When a free-standing 2D crystal of BiSb3S6 is calculated with DFT-HSE06, the ionization potential is 6.1 eV.
We ran PET-MAD-S 1.6 (machine-learned potential) on monoclinic Nb2LiKO6 (space group C2) and found that its volume is 14 Å³ per atom.
We ran SevenNet-0 (machine-learned potential) on alpha-V2O5 (space group Pmmn) (+1.5% biaxial strain in the (100) plane) (remark: doubtful: it relaxed to a cell whose proportions differ from the given one's by over 8%) and found that its energy relative to the unstrained cell is 1.237 meV/atom and its mean in-plane stress, positive in tension is 0.900 GPa.
We ran DFT-r2SCAN on rhombohedral Ta6ZrC7 (space group R-3m) (under 4 GPa) and found that its density of states within about 0.4 eV of the Fermi level is 0.277 states/eV per atom.
We ran PW91 on a free-standing 2D crystal of SnTiSe4 (remark: doubtful) and found that its density of states within about 0.2 eV of the Fermi level is 0.212 states/eV per atom.
We ran PBE+D3(BJ) on orthorhombic MoW3Se8 (space group Imm2) (under biaxial strain of +1% in the (001) plane, other dimensions fixed) and found that its hole mass (harmonic mean over directions) is 0.885 m_e, its energy relative to the unstrained cell is 1.566 meV/atom and its mean in-plane stress, positive in tension is 1.345 GPa.
We ran GFN1-xTB (tight binding) on monoclinic AlGa7P6Sb2 (space group Pm) (-1% biaxial strain parallel to (001)) and found that its volume is 23 Å³ per atom.
When niningerite (MgS) (+0.75% biaxial strain parallel to (111)) is calculated with DFT-PBEsol, the mean electron mass is 0.34 electron masses.
We ran DFT (LDA) on monoclinic W5TaN6 (space group C2/m) and found that its volume is 10 Å³ per atom.
When rhombohedral AlYO3 (space group R-3) (under 4.5 GPa) is calculated with DFT-PBEsol, the volume is 11 Å³ per atom. As measured, AlYO3 (P63/mmc) at ambient pressure has a volume of 12.34 Å³/atom (diffraction).
When ZrCl3 (space group P63/mcm) is calculated with PBE+D3(BJ), the volume is 26 Å³ per atom. When ZrCl3 (C2/m) is measured, the volume is 40.84 Å³/atom (diffraction).
When tetragonal PbLa4Sb2 (space group I-42d) (+0.8% biaxial strain parallel to (001)) is calculated with DFT-PBE, the lattice constant a is 9.853 Å, the lattice constant c is 9.745 Å, the density is 7.065 g/cm³, the mean distance to the nearest neighbour is 3.248 Å, the shortest distance from La to its first shell of neighbours is 3.238 Å and the longest distance from La to its first shell of neighbours is 3.823 Å.
We ran DFT-r2SCAN on a sheet of PtSe2 (on the lattice of HfSe2) (remark: without LO-TO splitting) and found that its top optical phonon is 229 cm⁻¹.
We ran LDA+U on layered LiMoO2 (space group R-3m) and found that its density of states within about 0.2 eV of the Fermi level is 0.250 states/eV per atom and its mean Fermi velocity is 6.536 10⁵ m/s.
When monoclinic CuNi2Co (space group C2/m) (+1% biaxial strain parallel to (001)) is calculated with DFT-PBE, the net moment is 0.7 μB per atom.
We ran SevenNet-l3i5 (machine-learned potential) on tetragonal RuTiLa2O6 (space group P4/mmm) (under 8 GPa) and found that its volume is 12 Å³ per atom.
When trigonal CrHfCN (space group P3m1) is calculated with rSCAN (remark: doubtful: it includes the strain energy of another functional's geometry), the energy of formation is -0.5 eV per atom.
We ran DFT-PBE on Y2STe2 (space group P-6m2) and found that its volume is 34 Å³ per atom.
We ran SevenNet-0 (machine-learned potential) on hexagonal SnGe (space group P63mc) and found that its bulk modulus is 41 GPa.
We ran DFT-PBEsol on tetragonal TiNbHf2O8 (space group P-42m) (-0.75% biaxial strain parallel to (001)) and found that its theoretical band gap is 0.0 eV.
We ran DFT-PBEsol on orthorhombic In8CdFe (space group C222) (+1.8% [010]/[100] shear strain) and found that its mean distance to the nearest neighbour is 2.700 Å, its shortest distance from In to its first shell of neighbours is 2.650 Å and its longest distance from In to its first shell of neighbours is 3.476 Å.
When orthorhombic MoTi3Si8 (space group C222) (-1% biaxial strain parallel to (001)) is calculated with CHGNet 0.3.0 (machine-learned potential), the energy relative to the unstrained cell is 1.656 meV/atom and the mean in-plane stress, positive in tension is -1.849 GPa.
We ran PET-OMAD-S (machine-learned potential) on orthorhombic Al4GaIn2As7 (space group Imm2) (remark: without LO-TO splitting) and found that its top optical phonon is 355 cm⁻¹.
When trigonal Ga2InAs3 (space group P3m1) is calculated with HSE03, the theoretical smallest direct gap is 0.493 eV.
When a free-standing 2D crystal of Sb8Se6Te5S (under an in-plane biaxial strain of +3%) is calculated with HSE06@PBE, the theoretical smallest direct gap is 1.036 eV.
We ran DFT-PBEsol on monoclinic Sn2GeSi3N8 (space group Pm) (remark: doubtful) and found that its energy of formation is -0.5 eV per atom.
We ran DFT (LDA) on monoclinic InSc2Al2N5 (space group C2/m) and found that its hole mass (harmonic mean over directions) is 0.534 m_e.
We ran DFT-PBEsol on a free-standing 2D crystal of PtTe2 (under an in-plane biaxial strain of +2%) (remark: without LO-TO splitting) and found that its top optical phonon is 178 cm⁻¹.
We ran PBE+D3 on elpasolite (AlNaK2F6) (+0.75% biaxial strain parallel to (111)) and found that its energy relative to the unstrained cell is 0.487 meV/atom and its mean in-plane stress, positive in tension is 0.705 GPa.
When WSTe (space group P-6m2) is calculated with DFT-r2SCAN, the theoretical band gap is 0.0 eV.
When cubic perovskite BaRuO3 (space group Pm-3m) (at 4 GPa) is calculated with DFT (LDA), the volume is 12 Å³ per atom. As measured, BaRuO3 (R-3m) at ambient pressure has a volume of 13.78 Å³/atom (diffraction).
We ran DFT-PBE on trigonal ZnSiP2 (space group P3m1) and found that its density of states within about 0.2 eV of the Fermi level is 0.212 states/eV per atom and its mean Fermi velocity is 3.378 10⁵ m/s.